Simulation summary

Calculations on tetragonal Cu2HgCl4 (space group #121) with GFN1-xTB (tight binding) (remark: doubtful: it relaxed to a cell whose proportions differ from the given one's by over 8%) yield a cell volume per atom of 26 Å^3/atom.
With DFT (PBEsol), we obtain for C14 HfAl2 ((0001) biaxial strain, ε = +3%) a cell volume per atom of 18 Å^3/atom.
Measurements on unstrained Sr2CuWO6 (I4/m) find a volume of 12.32 Å³/atom (diffraction). Calculations on double perovskite Sr2CuWO6 (ε_[100] = +3%, uniaxial) with DFT (PBE) yield a cell volume per atom of 13 Å^3/atom.
Calculations on delta′-NbN (space group #194) ([0001] axis strained by +2.4%, remaining dimensions unchanged) with DFT (PBEsol) yield an average distance from each atom to its closest neighbor of 2.214 Å, a minimum first-shell coordination distance d_min of N of 2.214 Å and a longest N–neighbour distance in the first coordination sphere of 2.214 Å.
With DFT (PBEsol), we obtain for monoclinic In5N2As3 (space group #5) ((001) biaxial strain, ε = -1.5%) an a of 12.19 Å, a cell length b of 5.560 Å, a lattice parameter c of 8.761 Å, a density of 6.289 g/cm3, an average distance from each atom to its closest neighbor of 2.306 Å and a minimum first-shell coordination distance d_min of As of 2.596 Å.
With MACE-MPA-0+D3(BJ) (machine-learned potential), we obtain for triclinic SbAsP2 (space group #1) ([010]–[100] shear strain: +2.25%) an energy difference ΔE with respect to the unstrained lattice of 1.770 meV per atom and a shearing stress (τ) of 1.173 GPa.
Measurements on GeO2 (P42/mnm) find a volume of 9.21 Å³/atom (diffraction). Calculations on β-quartz GeO2 with PET-OMat-S (machine-learned potential) yield a cell volume per atom of 17 Å^3/atom.
With DFT (r2SCAN), we obtain for hexagonal TaTiS2Se2 (space group #187) a computed energy gap of 0.0 eV.
With DFT (PBEsol), we obtain for monoclinic CdTaVO6 (space group #8) an a of 9.641 Å, a cell length b of 3.689 Å, a lattice parameter c of 6.993 Å, a density of 6.479 g/cm3 and an average distance from each atom to its closest neighbor of 1.851 Å.
Calculations on tetragonal Ba3TaTi2O9 (space group #123) ((001) biaxial strain, ε = +2%) with DFT (r2SCAN) yield a cell volume per atom of 14 Å^3/atom.
Calculations on monoclinic ordered WSe0.25S1.75 (space group #8) ((100) biaxial strain, ε = -2%) with r²SCAN+D3(BJ) (remark: doubtful) yield an effective mass of electrons of 0.48 m0.
Calculations on rhombohedral CuBiAsCl (space group #160) with MACE-MPA-0+D3(BJ) (machine-learned potential) yield a formation energy per atom of -0.2 eV atom⁻¹.
Calculations on cubic ordered Cd0.25Zn0.75Te (space group #215) with DFT (PBE) yield a computed energy gap of 1.1 eV.
With DFT (PBE), we obtain for rhombohedral Sn2GeSi4 (space group #160) ((0001) biaxial strain, ε = +1%) a cell volume per atom of 25 Å^3/atom.
Calculations on orthorhombic Hf2Ti7 (space group #38) (ε_[100] = +3%, uniaxial) with WC yield an electronic DOS in a window of about ±0.2 eV centered on the Fermi energy of 0.943 states/eV per atom.
Calculations on A15 V3Al with DFT (PBE) (remark: doubtful: the average over energy may be far from the value at the Fermi level itself, and can even change the other way) yield an electronic DOS in a window of about ±0.2 eV centered on the Fermi energy of 1.745 states/eV per atom.
Calculations on orthorhombic Li2SiO3 (space group #36) ((001) biaxial strain, ε = -3.6%) with PBE0@PBE yield a computed minimum vertical band gap of 8.473 eV.
Calculations on trigonal InBAl4N6 (space group #156) with DFT (PBEsol) yield a formation energy per atom of -1.0 eV atom⁻¹.
Calculations on rhombohedral ordered MnHf0.5Ti0.5O3 (space group #146) with SevenNet-0 (machine-learned potential) (remark: without LO-TO splitting) yield a highest-frequency Γ mode without LO–TO splitting of 619 cm-1.
With DFT (LDA), we obtain for CoNiSi4 (space group I41/amd) an electronic DOS in a window of about ±0.4 eV centered on the Fermi energy of 0.191 states/eV per atom.
With WC, we obtain for hexagonal Ni3Sb (space group #194) ((0001) biaxial strain, ε = +0.5%) an electronic DOS in a window of about ±0.2 eV centered on the Fermi energy of 0.795 states/eV per atom.
Calculations on rhombohedral TaNb3VN5 (space group #160) with DFT (PBEsol) yield a formation energy per atom of -1.2 eV atom⁻¹.
Calculations on 1T-HfS2 (ε_[1-100] = -2%, uniaxial) with PBE+D3(BJ) yield an avg. transverse strain ε_T of 0.347 %.
With SevenNet-l3i5+D3(BJ) (machine-learned potential), we obtain for orthorhombic ordered Sn0.25Ge0.25Si0.5O2 (space group #35) ([100] axis strained by -3%, remaining dimensions unchanged) an energy difference ΔE with respect to the unstrained lattice of 13.93 meV per atom and a uniaxial stress (tension positive) of -16.48 GPa.
Calculations on hexagonal MoSiC2 (space group #186) (under biaxial strain of +2% in the (0001) plane, other dimensions fixed) with DFT (LDA) (remark: doubtful: the average over energy may be far from the value at the Fermi level itself, and can even change the other way) yield an electronic DOS in a window of about ±0.2 eV centered on the Fermi energy of 0.352 states/eV per atom.
With DFT (PBEsol), we obtain for cubic SrCl2 ((001) biaxial strain, ε = +1%) an effective mass of electrons of 0.38 m0.
Calculations on tetragonal CrFeB2 (space group #109) (ε_[110] = +2%, uniaxial) with DFT (PBE) yield an electronic DOS in a window of about ±0.2 eV centered on the Fermi energy of 0.557 states/eV per atom, a degree of spin polarisation around E_F of -17.87 %, a largest local magnetic moment (spin contribution) of 1.584 μ_B, an energy difference ΔE with respect to the unstrained lattice of 4.911 meV per atom and a uniaxial stress (tension positive) of 9.435 GPa.
With DFT (LDA), we obtain for tetragonal RhPtAl2 (space group #123) a formation energy per atom of -1.0 eV atom⁻¹.
With hybrid DFT (HSE06), we obtain for a two-dimensional crystal of C (+1% in-plane biaxial strain) a computed energy gap of 0.0 eV.
With DFT (PBEsol), we obtain for tetragonal Co2NF (space group #115) a lowest q = 0 optical phonon frequency ν_opt (minus sign if imaginary) of 121.7 cm-1.
Calculations on Ge3Si5 (space group P3m1) with DFT (PBEsol) yield a cell volume per atom of 21 Å^3/atom.
With DFT (PBE), we obtain for Zn5Se2Te3 (space group I-4m2) (+1.5% uniaxial strain along [001]) an energy difference ΔE with respect to the unstrained lattice of 0.700 meV per atom and a uniaxial stress (tension positive) of 0.629 GPa.